* vacancy-ordered double perovskite K2TiCl6 (Fm-3m), +0.8% uniaxial strain along [110]: PET-OMAD-S (machine-learned potential) volume 26 Å³/atom; vs expt.: unstrained K2TiCl6 (Fm-3m): volume = 26.08 Å³/atom (diffraction)
* Fe2ZrSi2 (I4/mmm), (001) plane strained biaxially by +2.4%, remaining dimensions unchanged: rev-vdW-DF2 density of states within about 0.2 eV of the Fermi level 0.634 states/eV per atom, energy relative to the unstrained cell 18.77 meV/atom, mean in-plane stress, positive in tension 8.935 GPa
* simple cubic As: DFT-PBEsol density 6.380 g/cm³, mean distance to the nearest neighbour 2.692 Å, lattice constant a 2.692 Å, mean distance from the As site to its 6 nearest neighbours 2.692 Å; vs expt.: As (grey, trigonal, R-3m): density = 5.73 g/cm³ (298 K)
* CoSb6Se2 (P-62m): DFT (LDA) volume 23 Å³/atom
* Mg5Zn2O7 (C2/m), +3% [010] uniaxial strain: rigid-ion Morse (force field) volume 10 Å³/atom
* PbZnO2 (P4mm), under 6 GPa: rev-vdW-DF2 volume 14 Å³/atom
* AlB3N2P2 (P3m1), +2.4% biaxial strain in the (0001) plane: DFT-r2SCAN calculated band gap 0.0 eV
* CdGa2S2Se2 (C2), lattice fixed to that of ZnGa2S2Se2: DFT-PBEsol calculated band gap 1.7 eV; vs expt.: unstrained CdGa2S2Se2 (phase not stated): band gap = 2.67 eV (300 K, direct, absorption)